HfZr2S6 [P-31m] was studied in rev-vdW-DF2, where its direction-averaged lattice contribution to the thermal conductivity at 300 K equals 7.697 W/(m K), its lattice contribution to the thermal conductivity normal to the c axis at 300 K equals 10.47 W/(m K), its lattice thermal conductivity in the c direction at 300 K equals 2.151 W/(m K) and its average κ_L at 300 K (isotopically pure) equals 7.758 W/(m K).
Tl2AgBiCl6 [Fm-3m] was studied in r²SCAN, where its atomic volume equals 30.3 Å³ per atom.
CdMgSSe [Pmm2] was studied in PBEsol, where its static relative permittivity equals 8.4.
V4AlSnC2 [P-6m2] was studied in PET-MAD-S 1.6 (machine-learned potential), where its heat of formation equals -0.49 eV per atom.
Within PET-OMAD-S (machine-learned potential), In3Ga2Bi5 [R3m] is found to have a lowest optical phonon frequency at Γ (imaginary shown as negative) of 18.41 1/cm.
scheelite-type LuVO4 [I41/a] (at 5 GPa) was studied in SevenNet-l3i5 (machine-learned potential), where its atomic volume equals 11.2 Å³ per atom. In the lab, LuVO4 (I41/amd) at ambient pressure shows a volume of 12.80 Å³/atom (298 K, diffraction).
K2SrCdCl6 [Fm-3m] was studied in r²SCAN, where its atomic volume equals 31.6 Å³ per atom.
Within rVV10, SiSe2 [Ibam] (remark: doubtful: it relaxed to a cell whose proportions differ from the given one's by over 8%; without LO-TO splitting) is found to have a highest-frequency Γ mode without LO–TO splitting of 470 1/cm. In experiments on it, the highest zone-centre phonon is 515 cm⁻¹ (bulk chain structure of edge-sharing tetrahedra, Raman).
SrZrPd2 [P4/mmm] (-1% biaxial strain in the (001) plane) was studied in rSCAN, where its density of electronic states g(E) within roughly 0.2 eV on either side of the Fermi level equals 0.628 states/eV per atom and its Fermi-surface average of v_F equals 4.277 10⁵ m/s.
Within PBEsol, Y2Rh3Si [R-3m] is found to have a compression modulus of 159 GPa.
Al3BN2P2 [P-4m2] was studied in PET-OMAD-S+D3(BJ) (machine-learned potential), where its heat of formation equals -0.82 eV per atom.
Within r²SCAN, Al4PAs2Sb [I-42m] (+3% uniaxial strain along [100], other dimensions held) is found to have a strain-induced change in total energy of 7.399 meV/atom and a uniaxial stress (+ tensile, − compressive) of 3.308 GPa.
Within MACE-MPA-0+D3(BJ) (machine-learned potential), Rb2TaNbO6 [Amm2] is found to have a lowest optical phonon frequency at Γ (imaginary shown as negative) of 22.87 1/cm.
SrAu2Si2 [I4/mmm] was studied in PBEsol, where its density of electronic states g(E) within roughly 0.2 eV on either side of the Fermi level equals 0.308 states/eV per atom.
Sn5SSe3Te [R3m] (+1.5% uniaxial strain along [0001]) was studied in r²SCAN, where its strain-induced change in total energy equals 0.334 meV/atom and its uniaxial stress (+ tensile, − compressive) equals 0.271 GPa.
Within PBEsol, Mg2HgZn2Te5 [R3m] (+6.75% shear strain between [0001] and [11-20]) (remark: without LO-TO splitting) is found to have a highest-frequency Γ mode without LO–TO splitting of 279 1/cm.
Within HSE06, GaAlB2N4 [Pm] (+1.5% biaxial strain in the (010) plane) is found to have a theoretical direct gap E_g,dir of 5.246 eV, a strain-induced change in total energy of 7.778 meV/atom and an average in-plane normal stress (+ tensile, − compressive) of 10.33 GPa.
Ge3Sn6C [R3m] (at 1.5 GPa) was studied in HSE06, where its theoretical band-gap energy equals 0.00 eV.
CsH2PO3S [Cm] was studied in MACE-MPA-0 (machine-learned potential) (remark: without LO-TO splitting), where its highest-frequency Γ mode without LO–TO splitting equals 2799 1/cm.
Within PET-OMat-S (machine-learned potential), Nb4Cr [I4/m] (remark: without LO-TO splitting) is found to have a highest-frequency Γ mode without LO–TO splitting of 226 1/cm.
ZrCuPdAl [F-43m] was studied in PET-MAD-S 1.6 (machine-learned potential), where its isotropic shear modulus μ (Hill approximation) equals 38.21 GPa, its polycrystalline Young's modulus (Hill) equals 105.2 GPa, its elastic stiffness coefficient c11 equals 181.9 GPa, its elastic stiffness coefficient c12 equals 121.8 GPa, its elastic stiffness coefficient c44 equals 44.91 GPa and its Poisson's ratio ν_H in the Hill approximation equals 0.376.
Mg4GeSe5 [I4/m] was studied in LDA, where its atomic volume equals 20.1 Å³ per atom.
InAl4P4Sb [R3m] (+1.5% uniaxial strain along [11-20]) was studied in LDA, where its atomic volume equals 22.6 Å³ per atom.
MgPt2In [P4/mmm] (on the lattice of MgNi2In) was studied in r²SCAN, where its nearest-neighbor distance averaged over all atoms equals 2.655 Å and its Pt-site bond length averaged over the 8 nearest neighbours equals 2.655 Å.